Simulation summary

With r2SCAN, we obtain for monteponite (cadmium(II) oxide) (under an applied pressure of 4 GPa) an atomic volume of 13 Å³ per atom. In experiments on CdO (Fm-3m) at ambient pressure, the volume is 12.94 Å³/atom (diffraction).
With PBEsol+D3(BJ), we obtain for cubic sodium telluride [Fm-3m] an atomic volume of 30 Å³ per atom. Experimentally, it has a volume of 32.60 Å³/atom (diffraction).
With PET-MAD-S 1.6 (machine-learned potential), we obtain for tetragonal B2NP [P-4m2] (+3% uniaxial strain parallel to [001]) an atomic volume of 9 Å³ per atom.
Calculations on C54 titanium disilicide (under an applied pressure of 2 GPa) with r2SCAN yield an atomic volume of 14 Å³ per atom. In the lab, TiSi2 (Fddd) at ambient pressure shows a volume of 14.14 Å³/atom (diffraction).
With PBE, we obtain for rhombohedral zinc germanium nitride [R-3m] (biaxially strained by -2.4% in the (0001) plane) an atomic volume of 10 Å³ per atom. As measured, unstrained ZnGeN2 (Pna21) has a volume of 11.40 Å³/atom (diffraction).
With RPBE, we obtain for GaBPSb [P3m1] an atomic volume of 20 Å³ per atom.
With PBEsol, we obtain for α-tantalum hemicarbide [P-3m1] (+1% uniaxial strain parallel to [0001]) an atomic volume of 14 Å³ per atom. Experiment gives unstrained Ta2C (P-3m1) a volume of 13.77 Å³/atom (293 K, diffraction).
With PBE, we obtain for tetragonal ordered Sn0.5Si0.5O2 [I4_1/amd] an atomic volume of 11 Å³ per atom.
With LAK, we obtain for Mg3PbS4 [Pm-3m] an atomic volume of 21 Å³ per atom.
With LDA, we obtain for CdSc2Se4 [I-4] an atomic volume of 27 Å³ per atom.
Calculations on rock-salt scandium mononitride [Fm-3m] with PBE yield an atomic volume of 11 Å³ per atom. Experiment gives ScN (Fm-3m) a volume of 11.39 Å³/atom (diffraction).
Calculations on antifluorite Rb2S [Fm-3m] (at 2 GPa) with revPBE+D3(BJ) yield an atomic volume of 36 Å³ per atom. Measurements on Rb2S (Fm-3m) at ambient pressure find a volume of 37.31 Å³/atom (diffraction).